Mg<sub>3</sub>Cd<sub>4</sub>HgSe<sub>8</sub> (Pm), -1% (010) biaxial strain
functional: B3LYP
calculated band gap: 2.27 eV

Ta<sub>4</sub>Ti<sub>2</sub>N<sub>3</sub> (C2/m)
functional: MACE-MPA-0 (machine-learned potential)
formation energy from the elements: -1.08 eV per atom

octalithium plumbate (R-3), under 2.5 GPa pressure
functional: PBEsol
calculated smallest valence-to-conduction band gap at the same k-point: 2.820 eV

TaNb<sub>2</sub>W<sub>3</sub>C<sub>5</sub> (Cm), +2% (010) biaxial strain
functional: r2SCAN
longest C bond length in the first coordination shell: 2.323 Å
perpendicular strain ε<sub>⊥</sub> along the (010) normal: -1.330 %

HfZr<sub>3</sub>O<sub>8</sub> (I-42m)
functional: SevenNet-l3i5 (machine-learned potential)
average volume per atom: 11.6 Å³ per atom

orthorhombic V2WCN2 (#38), +4.5% equibiaxial strain in (001)
functional: WC
remark: doubtful
density of electronic states g(E) within roughly 0.2 eV on either side of the Fermi level: 0.107 states/eV per atom

LaYAl<sub>2</sub>O<sub>6</sub> (I-42m), +0.8% (001) biaxial strain
functional: PBEsol
effective mass of electrons: 0.64 m0

Pb<sub>5</sub>C<sub>2</sub>Ge<sub>3</sub> (I-4m2)
functional: PET-OMAD-S (machine-learned potential)
G<sub>H</sub>: 18.62 GPa
modulus of elasticity (Hill average): 49.99 GPa
c<sub>11</sub>: 80.33 GPa
c<sub>12</sub>: 34.51 GPa
c<sub>13</sub>: 44.37 GPa
c<sub>33</sub>: 68.94 GPa

LiFeNbO4 (Imma), +3% shear strain between [100] and [010]
functional: PBE
average distance from each atom to its closest neighbor: 2.019 Å
min. O–1NN distance: 1.991 Å
longest O bond length in the first coordination shell: 2.212 Å

ZnBi2SnO6 (R3), +1.5% uniaxial strain along [11-20]
functional: PBEsol
calculated smallest valence-to-conduction band gap at the same k-point: 3.151 eV

cesium lead chloride (R3m), -1% (0001) biaxial strain
functional: HSE06@PBE
calculated band gap: 2.52 eV

Heusler LiAg2In (Fm-3m), +1% uniaxial strain along [111]
functional: PBE
average volume per atom: 18.5 Å³ per atom
experiment: unstrained LiAg2In (Fm-3m): volume 17.72 Å³/atom (diffraction)